First-principles data

At the SevenNet-l3i5 (machine-learned potential) level, orthorhombic Ca2CdAs2 (Cmc2_1) shows an average volume per atom of 25.9 A^3/atom. As measured, Ca2CdAs2 (Cmc21) has a volume of 25.44 Å³/atom (296 K, diffraction). At the r2SCAN level, a neutral missing tin atom in orthorhombic Rb2SnSb2 (Ibam) (30-atom simulation cell) shows a mean outward displacement of first-shell atoms from the defect site of -0.573 angstrom and a maximum host-atom displacement of 0.972 angstrom. At the r2SCAN level, the (11-20) hexagonal CrIr surface (P-6m2) (slab thickness = 4.0 Å) shows a calculated E_gap of 0.00 eV. According to MACE-MPA-0 (machine-learned potential), a tin-on-indium substitution in cubic Sr3InO (Pm-3m) (1 in every 7 substituted) has an energy of substitution of -0.98 eV. At the HSE06 level, cubic MgPtZn (F-43m) (remark: doubtful) shows a density of states within about 0.4 eV of the Fermi energy of 0.303 states/eV per atom. At the r2SCAN+SOC level, the (100) surface of Ba3Ge4 (Immm) (10.6 Å film) shows a density of states within about 0.2 eV of the Fermi energy of 0.365 states/eV per atom. At the HSE06 level, a barium-on-potassium substitution (site 2 of 2) in rhombohedral CsK2InCl6 (R3) (1 in every 6 substituted) shows a lattice parameter a of 7.846 angstrom, a cell parameter along the c axis of 20.38 angstrom, a mean distance between the dopant and its 6 nearest neighbours of 3.105 angstrom and a ΔV/V (per-atom volumes) of 2.665 %. According to PBEsol, a tin-on-bismuth substitution in a sheet of Bi2In2Sb2Te9 (1 in every 4 substituted) has an energy of substitution of 0.10 eV. According to r2SCAN, Hf substituting for Ti (site 1 of 3) in Ti5Co3 (P4/mmm) (1 in 20) has a density of states within about 0.4 eV of the Fermi energy of 0.754 states/eV per atom, a spin polarisation in the vicinity of the Fermi level of 18.10 %, a net spin magnetisation per cell of 7.87 μB and a largest on-site spin moment of 1.346 μB. According to PBEsol, the (11-20) trigonal HfNbCSn surface (P-3m1) (slab thickness = 8.2 Å) has a density of states within about 0.2 eV of the Fermi energy of 0.563 states/eV per atom. At the r2SCAN level, rhombohedral ordered Sc0.2In0.6Ga0.2N (R3m) shows a direction-averaged hole mass m_h (harmonic mean) of 0.573 m0. According to PBEsol, the (010) monoclinic ordered Sn0.5Ge0.5Se0.5Te0.5 surface (Cc) (slab thickness = 12.6 Å) has a mean nearest-neighbor separation of 2.689 angstrom, a geometric slab thickness excluding atomic radii of 10.73 angstrom and a shortest interatomic distance d_min of 2.548 angstrom. According to HSE06, Li2NbVSe4 (P-6m2) has a lattice parameter a of 3.439 angstrom and a cell parameter along the c axis of 13.44 angstrom. According to vdW-DF-cx, the (0001) hexagonal VIr3 surface (P6_3/mmc) (slab thickness = 8.6 Å) (remark: doubtful: it includes the strain energy of another functional's geometry) has a surface formation energy of 3.16 J/m2. At the HSE06 level, cubic Pt6ZnSb (Fm-3m) shows a density of states within about 0.4 eV of the Fermi energy of 0.431 states/eV per atom. At the MACE-MPA-0 (machine-learned potential) level, monoclinic Ca2ZrSnP3N (Pm) shows a Hill-averaged shear modulus G_H of 35.27 GPa, a modulus of elasticity (Hill average) of 91.31 GPa, a maximum zone-centre vibrational frequency of the computational cell of 397.9 1/cm, an excess enthalpy over a mechanical mixture of P2/m Ca2ZrSnN4 and P2/m Ca2ZrSnP4 of 61.93 meV per atom, a Voigt-Reuss-Hill Poisson ratio ν_VRH of 0.294 and a longitudinal acoustic velocity (polycrystalline average) of 5.455 km/s. According to optB88-vdW, tetragonal ordered Fe3Ge0.5Si0.5 (P4/mmm) has a density of states within about 0.4 eV of the Fermi energy of 0.952 states/eV per atom, a spin polarisation in the vicinity of the Fermi level of -49.26 % and a largest on-site spin moment of 2.082 μB. At the PET-MAD-S 1.6 (machine-learned potential) level, Ba3Sr2SnS6 (C2) shows a Hill-averaged shear modulus G_H of 24.80 GPa, a modulus of elasticity (Hill average) of 62.32 GPa, a maximum zone-centre vibrational frequency of the computational cell of 246.8 1/cm, an excess enthalpy over a mechanical mixture of C2/m Ba5SnS6 and C2/m Sr5SnS6 of 6.674 meV per atom, a Voigt-Reuss-Hill Poisson ratio ν_VRH of 0.256 and a longitudinal acoustic velocity (polycrystalline average) of 4.277 km/s. At the HISS level, a neutral gallium-on-selenium antisite (site 1 of 2) in trigonal ordered Ga0.75Al0.25Se0.5S0.5 (P3m1) (32-atom simulation cell) (remark: doubtful: the moment doesn't fit the electron count, so bands are partly filled on this k-mesh) shows a calculated energy of the lowest unoccupied state relative to the highest occupied state of 0.000 eV, a net spin magnetisation per cell of 1.5 μB and a largest on-site spin moment of 0.274 μB. At the r2SCAN level, a neutral missing zinc atom in monoclinic Ba2ZnO2Cl2 (C2/m) (28-atom simulation cell) shows a mean outward displacement of first-shell atoms from the defect site of 0.184 angstrom and a maximum host-atom displacement of 0.184 angstrom. At the r2SCAN level, an antimony-on-sulfur substitution (next to 4 Zn) in monoclinic ordered Cd0.4Zn0.6S (Cm) (1 in every 15 substituted) (remark: doubtful) shows a net spin magnetisation per cell of 0.333 μB and a largest on-site spin moment of 0.076 μB. At the HSE06 level, a tungsten-on-tin substitution in rock-salt SnSe (Fm-3m) (1 in every 16 substituted) (remark: doubtful: the moment doesn't fit the electron count, so bands are partly filled on this k-mesh) shows a calculated energy of the lowest unoccupied state relative to the highest occupied state of 0.000 eV, a net spin magnetisation per cell of 3 μB and a largest on-site spin moment of 2.173 μB. According to r2SCAN+D3(BJ)-ATM+SOC, cubic Nb3Al2C (P4_132) has a ΔH_f of -0.58 eV per atom. At the r2SCAN level, a neutral As-on-Al antisite in CaAl2As2 (R-3m) (65-atom cell) shows a mean outward displacement of first-shell atoms from the defect site of 0.108 angstrom and a maximum host-atom displacement of 0.175 angstrom. At the r2SCAN level, the (110) tetragonal WMo2Cr surface (P4/mmm) (slab thickness = 4.3 Å) shows a work function φ of 4.56 eV. At the HSE06 level, orthorhombic Au3TaSe2S2 (Cmm2) shows an incompressibility of 33 GPa. At the SevenNet-l3i5 (machine-learned potential) level, Zr3MoC2N2 (Cm) shows a ΔH_f of -1.00 eV per atom. According to PBEsol, a thin (010)-oriented layer of V3W3Cr2 (thickness ≈ 8 Å, indexed as {110} in the underlying tetragonal cell, Mo substituted for the outermost V) has a work function φ of 4.86 eV. According to HSE12, tetragonal BaMgPt2In (I-4m2) has a density of states within about 0.4 eV of the Fermi energy of 0.387 states/eV per atom. At the PBEsol level, the (100) tetragonal Ti4Nb4Zn surface (I4/mmm) (slab thickness = 9.4 Å) shows a surface formation energy of 2.30 J/m2. At the mBEEF level, a neutral sulfur interstitial in orthorhombic Ga2STe2 (Imm2) (35-atom simulation cell) shows a calculated largest gap near E_F of 1.589 eV and a calculated energy of the lowest unoccupied state relative to the highest occupied state of 1.589 eV. At the HSE06 level, the (100) surface of Mg3Si2 (P43212) (10.4 Å film) shows a calculated E_gap of 0.00 eV.